{"compound": "NaZn₂ScS₄", "space_group": "P3̄m1", "system": "temperature: 300", "method": "DFT (r2SCAN)", "relative weight of four-phonon processes in the scattering of heat-conducting phonons at room temperature (r2SCAN Boltzmann transport) [%]": 9, "Λ at κ_cum/κL = 0.5 (r2SCAN phonon BTE, 300 K) [nm]": 24.5}
{"compound": "BaSrPd", "space_group": "P2₁3", "method": "r2SCAN+rVV10", "formation energy from the elements [eV per atom]": -0.39}
{"compound": "TiWB₂O₈", "space_group": "I4̄m2", "method": "HSE06, on the structure from r2SCAN", "high-frequency dielectric constant (HSE06)": 5.37}
{"compound": "ZnSiTe₃", "space_group": "C222₁", "method": "G0W0 with spin-orbit coupling", "theoretical band-gap energy [eV]": 1.63}
{"compound": "PdCuBe₂", "space_group": "Fm3̄m", "method": "DFT (PBE)", "theoretical density [g/cm^3]": 7.32, "signed distance to the hull of all other phases (positive above) [meV/atom]": 18, "cohesive energy (E_coh) [eV per atom]": 4.00, "DOS at the Fermi level [per eV per atom]": 0.31}
{"compound": "Hg₆(PF₆)Te₄F₃", "space_group": "R3̄", "method": "r2SCAN with independent particles and HSE06's gap, where absorption reaches 1 per μm", "remark": "by direct transitions alone, 0.18 eV above the indirect gap", "absorption onset (α = 1 μm⁻¹) [eV]": 3.99}
{"compound": "NaMgPO4", "space_group": "Pna21", "method": "r2SCAN+rVV10", "theoretical density [g/cm^3]": 2.67, "cohesive energy (E_coh) [eV per atom]": 5.26}
{"compound": "LiGaS₂", "space_group": "I4̄2d", "method": "DD-r2SCANH with spin-orbit coupling", "DD-r²SCANH direct–fundamental gap difference Eg,dir − Eg [eV]": 0.00}
{"compound": "CaV₂O₆", "space_group": "C2/m", "method": "r2SCAN+rVV10", "static relative permittivity": 11.7, "experiment": "static permittivity = 10.2 (powder, microwave dielectric measurement)"}
{"compound": "RbLiTe", "space_group": "P4/nmm", "method": "DD-r2SCANH with spin-orbit coupling", "theoretical band-gap energy [eV]": 3.73}
{"compound": "RuGaAl", "space_group": "I4mm", "method": "DFT (r2SCAN)", "formation energy from the elements [eV per atom]": -0.58}
{"compound": "NbBeB", "space_group": "P6₃/mmc", "method": "DFT (r2SCAN)", "r2SCAN resistivity of a square wire of width 8 nm at room temperature [uOhm cm]": 46.3}